Calculated properties

PET-OMat-S (machine-learned potential) gives trigonal Ge5Si7 (P3m1) a bulk modulus K of 72 GPa.
PET-OMat-S (machine-learned potential) predicts that orthorhombic Mo6W (Fmmm) has a bulk modulus K of 253 GPa.
vdW-DF-cx gives VC (Fm-3m) (on the lattice of TaC) a bulk modulus K of 105 GPa.
LDA predicts that SrSi2 (R-3m) has a bulk modulus K of 64 GPa. In experiments on SrSi2 (SrSi2 type, P4332), the bulk modulus is 50.3 GPa.
GGA-PBEsol gives rock-salt zinc monoxide (remark: doubtful) a bulk modulus K of 187 GPa. In the lab, it shows a bulk modulus of 202.5 GPa (powder, 300 K, high-pressure X-ray diffraction).
GGA-PBE predicts that germanium has a bulk modulus K of 60 GPa. In the lab, Ge (Fd-3m) shows a bulk modulus of 75 GPa (diamond, 300 K).
SevenNet-l3i5 (machine-learned potential) gives trigonal Co2IrSi6 (P-3m1) a bulk modulus K of 165 GPa.
PBE+D3(BJ) predicts that rock-salt lutetium monosulfide (Fm-3m) has a bulk modulus K of 115 GPa.
GGA-PBE predicts that hexagonal close-packed aluminium has a bulk modulus K of 78 GPa. Experimentally, Al (phase not stated) has a bulk modulus of 76.4 GPa (298 K, cubic, from single-crystal elastic constants).
PET-MAD-S 1.6 (machine-learned potential) predicts that trigonal InScYN3 (P3m1) has a bulk modulus K of 173 GPa.
GGA-PBE predicts that δ-tungsten mononitride has a bulk modulus K of 375 GPa. In experiments on it, the bulk modulus is 383 GPa.
GGA-PBE gives wurtzite gallium monoarsenide a bulk modulus K of 61 GPa. In experiments on GaAs (zincblende, F-43m), the bulk modulus is 74.8 GPa.